Simulation summary

With SCAN+rVV10, we obtain for the (110) Sc3PdNi2 surface [P4/mmm] (9.0 Å film) an electronic density of states near the Fermi level (within about 0.2 eV) of 0.606 states/eV per atom.

With HSE06, we obtain for the (010) BaCu2Al surface [Pmmn] (6.9 Å film) (remark: doubtful) an electronic density of states near the Fermi level (within about 0.2 eV) of 0.471 states/eV per atom.

With PBEsol, we obtain for the (11-20) TaMo3C2N2 surface [P-6m2] (7.2 Å film) an electronic density of states near the Fermi level (within about 0.2 eV) of 0.475 states/eV per atom.

With BEEF-vdW, we obtain for the (100) MnCu4S5 surface [I-4] (8.1 Å film) an electronic density of states near the Fermi level (within about 0.2 eV) of 0.362 states/eV per atom, a spin polarisation of the electronic states near the Fermi level of 56.35 % and a largest local magnetic moment (spin contribution) of 1.454 μB.

With HSE06, we obtain for a film, in (100) orientation, of Co2Pd2Ni5 (about 10 Å thick (on the ordered crystal's own axes)) an electronic density of states near the Fermi level (within about 0.2 eV) of 0.238 states/eV per atom, a spin polarisation of the electronic states near the Fermi level of -14.04 % and a largest local magnetic moment (spin contribution) of 2.506 μB.

Calculations on the (010) surface of TaNb2Mo3 [Amm2] (4.8 Å film) with PBEsol yield an electronic density of states near the Fermi level (within about 0.2 eV) of 0.953 states/eV per atom.

With r2SCAN, we obtain for CaCu2Al2 [P4/nmm] (remark: doubtful) an electronic density of states near the Fermi level (within about 0.2 eV) of 0.409 states/eV per atom.

With PBEsol, we obtain for the (110) surface of Ti2CrIr [Fm-3m] (6.4 Å film) an electronic density of states near the Fermi level (within about 0.2 eV) of 1.087 states/eV per atom, a spin polarisation of the electronic states near the Fermi level of -22.38 % and a largest local magnetic moment (spin contribution) of 2.589 μB.

With optB88-vdW, we obtain for the (001) AgAu3Sn surface [C2/c] (9.7 Å film) (remark: doubtful: the cells may differ in a second way, such as a distortion that only some of them made, so their differences needn't come from the stated change) an electronic density of states near the Fermi level (within about 0.2 eV) of 0.281 states/eV per atom.

With HSE06, we obtain for the (10-10) CaPtSn surface [P-62m] (6.4 Å film) an electronic density of states near the Fermi level (within about 0.2 eV) of 0.332 states/eV per atom.

Calculations on the (100) ordered Hf0.5Zr0.5Ga surface [I-4m2] (9.6 Å film) with optB88-vdW yield an electronic density of states near the Fermi level (within about 0.2 eV) of 0.849 states/eV per atom.

With HSE06, we obtain for the (010) Co2Ag3Al3 surface [Cm] (4.3 Å film) an electronic density of states near the Fermi level (within about 0.2 eV) of 0.240 states/eV per atom, a spin polarisation of the electronic states near the Fermi level of 13.99 % and a largest local magnetic moment (spin contribution) of 2.183 μB.

With r2SCAN, we obtain for the (0001) eta-TiNi3 surface [P63/mmc] (14.4 Å film) an electronic density of states near the Fermi level (within about 0.2 eV) of 0.613 states/eV per atom.

Calculations on the (100) Ag2Sn surface [I4/mmm] (9.1 Å film) with LDA yield an electronic density of states near the Fermi level (within about 0.2 eV) of 0.340 states/eV per atom.

With r2SCAN, we obtain for the (100) surface of Fe2Pd8Al [C2/m] (6.6 Å film) an electronic density of states near the Fermi level (within about 0.2 eV) of 0.575 states/eV per atom, a spin polarisation of the electronic states near the Fermi level of -36.20 % and a largest local magnetic moment (spin contribution) of 3.583 μB.

Calculations on the (101) MgZr2Ir3 surface [P4/mmm] (12.4 Å film) with r2SCAN yield an electronic density of states near the Fermi level (within about 0.2 eV) of 0.467 states/eV per atom.

Calculations on the (110) AgIn4 surface [I4/m] (14.6 Å film) with optB88-vdW (remark: doubtful: the k-mesh, or the interpolation on it, may be too coarse) yield an electronic density of states near the Fermi level (within about 0.2 eV) of 0.455 states/eV per atom.

Calculations on the (010) NiTi surface [Pnma] (4.1 Å film) with LDA yield an electronic density of states near the Fermi level (within about 0.2 eV) of 1.098 states/eV per atom.

With N12, we obtain for the (100) ordered W0.5Mo0.5 surface [P4/nmm] (6.7 Å film) an electronic density of states near the Fermi level (within about 0.2 eV) of 0.884 states/eV per atom.

Calculations on ZrCoCu2 [I4/mmm] with MS0 yield an electronic density of states near the Fermi level (within about 0.2 eV) of 0.350 states/eV per atom and a ⟨v_F⟩ of 4.450 10⁵ m/s.

With LDA, we obtain for Ca5Pd4Ag [P4/mmm] an electronic density of states near the Fermi level (within about 0.2 eV) of 0.336 states/eV per atom.

With r2SCAN+SOC, we obtain for the (101) LaPd4In2 surface [I4/mmm] (8.7 Å film) an electronic density of states near the Fermi level (within about 0.2 eV) of 0.442 states/eV per atom.

With HSE12+SOC, we obtain for the (110) MgScHfFe surface [P4mm] (6.5 Å film) (remark: doubtful) an electronic density of states near the Fermi level (within about 0.2 eV) of 0.545 states/eV per atom.

With PBEsol+SOC, we obtain for UGeTe [I4/mmm] (remark: doubtful) an electronic density of states near the Fermi level (within about 0.2 eV) of 1.791 states/eV per atom, a largest local magnetic moment (spin contribution) of 1.283 μB and a largest orbital moment magnitude on any atom of 2.043 μB. As measured, it has an ordered moment of 1.5 μB (for U, 4 K, neutron powder diffraction).

Calculations on the (001) Ag3Al surface [C2/c] (4.7 Å film) with r2SCAN+D3(BJ) yield an electronic density of states near the Fermi level (within about 0.2 eV) of 0.387 states/eV per atom.

With r2SCAN, we obtain for Zr4NbN4 [I4/m] an electronic density of states near the Fermi level (within about 0.2 eV) of 0.316 states/eV per atom.

Calculations on the (100) La2Ni2Sn surface [P4/mbm] (3.7 Å film) with PBEsol yield an electronic density of states near the Fermi level (within about 0.2 eV) of 1.100 states/eV per atom.

With OFR2, we obtain for the (11-20) surface of YScPd4Sn2 [R-3m] (6.9 Å film) an electronic density of states near the Fermi level (within about 0.2 eV) of 0.464 states/eV per atom.

Calculations on the (11-20) surface of CoPdNi3 [R3m] (3.8 Å film) with r2SCAN yield an electronic density of states near the Fermi level (within about 0.2 eV) of 0.866 states/eV per atom and a largest local magnetic moment (spin contribution) of 2.164 μB.

With r2SCAN+SOC, we obtain for TaGe [P213] an electronic density of states near the Fermi level (within about 0.2 eV) of 0.323 states/eV per atom.

With PBEsol, we obtain for the (110) CaHfNi2 surface [P4/mmm] (9.1 Å film) (remark: doubtful) an electronic density of states near the Fermi level (within about 0.2 eV) of 0.701 states/eV per atom.

Calculations on HfCuZn [P-62m] with HSE06 yield an electronic density of states near the Fermi level (within about 0.2 eV) of 0.439 states/eV per atom.